Computed values

PBE+D4 gives ordered Cd0.75Zn0.25S0.5Te0.5 in #35 a volume of 28 Å³/atom.
MACE-MPA-0 (machine-learned potential) gives the (11-20) facet of InGaNAs in #156 (film 5.7 angstroms in thickness) a γ_surf of 0.5 J m⁻².
PET-OMat-S (machine-learned potential) predicts that neutral Cu on the Ga site in Cu3Ga in #194 (24-atom supercell, Ga-rich conditions) has a formation energy of 0.5 eV.
PBEsol gives PdPt5ZnAl in #24 a volume of 14 Å³/atom.
r2SCAN predicts that InC in P63/mmc (remark: doubtful: it includes the strain energy of another functional's geometry) has a formation energy from the elements of 1.3 eV atom⁻¹.
r2SCAN+rVV10 predicts that a nanosheet of HfTeSe (remark: doubtful: the cell and its end members may not have kept one structure) has an E_mix (reference: HfSe2 and HfTe2 sheets of the same type) of 9.697 meV/atom.
Experimentally, ZnSe (F-43m) has a volume of 22.55 Å³/atom (diffraction). PBE gives zinc-blende ZnSe a volume of 24 Å³/atom.
PBE gives a nanosheet of SnSb2Te4 in #166 (2L) a conduction band minimum below the vacuum level of 4.3 eV.
As measured, BaCu2S2 (I4/mmm) has a = 3.91 Å. r2SCAN gives BaCu2S2 in I4/mmm a lattice constant a of 3.888 Å and a c-axis lattice parameter of 12.64 Å.
revTPSS predicts that the (10-10) facet of wurtzite BeO in #186 (film 9.3 angstroms in thickness) (remark: doubtful: it includes the strain energy of another functional's geometry) has a γ_surf of 1.5 J m⁻².
r2SCAN predicts that Ga replacing Mn in MnS in #119 (1 of 16 replaced) has a total spin moment m_s of the cell of 4 μB and a largest atomic spin magnetic moment of 4.131 μB.
As measured, BiSI (Pnma) has an electron affinity of 4.3 eV (film, nanostructure, UPS ionisation energy minus optical gap). PW91 gives the (010) facet of BiSI in #62 (film 4.2 angstroms in thickness) a conduction band minimum below the vacuum level of 4.5 eV.
rSCAN predicts that BaSr2Cl6 in #174 has an average electron effective mass of 0.58 mₑ.
MACE-MPA-0 (machine-learned potential) predicts that CoNiGeSi in #26 (remark: without LO-TO splitting) has a highest-frequency Γ mode without LO–TO splitting of 340 cm⁻¹.
PBE gives neutral B at an interstitial site in TaAs in #187 (supercell size: 36 atoms) a DOS near E_F (about ±0.4 eV) of 0.242 states/eV per atom.
r2SCAN+D3(BJ)-ATM gives Ga replacing Si in ScInSi2O7 in #5 (1 of 6 replaced) a calculated largest energy gap near the Fermi level of 3.672 eV and a calculated E_gap (HOMO-LUMO) of 0.554 eV.
r2SCAN+D3(BJ) predicts that a nanosheet of PbZrBr6 in #149 (1L) has an avg. NN distance r_NN of 2.687 Å, a vertical distance between the top and bottom atoms of 3.102 Å and a lattice constant a of 7.219 Å.
SCAN gives the (110) surface of CuAsN2 in I-42d (6.4 Å film) a workfunction of 5.2 eV.
PBEsol predicts that VSn2MoO8 in #44 has a formation energy from the elements of -1.9 eV atom⁻¹.
PBE predicts that ordered CuSe0.5S1.5 in #6 has a volume of 18 Å³/atom.
SevenNet-l3i5 (machine-learned potential) predicts that the (110) surface of fcc Ir in Fm-3m (8.1 Å film) has a γ_surf of 2.7 J m⁻².
PBEsol gives Sn3Si in P1 an average distance between Sn and its 4 nearest neighbours of 2.786 Å.
WC predicts that ordered Hf0.5Zr0.5MoW in #44 has a DOS near E_F (about ±0.4 eV) of 0.542 states/eV per atom.
LDA predicts that a sheet of InGaSe2 in P63mc (3 layers) has a cleaving energy of 0.2 J m⁻².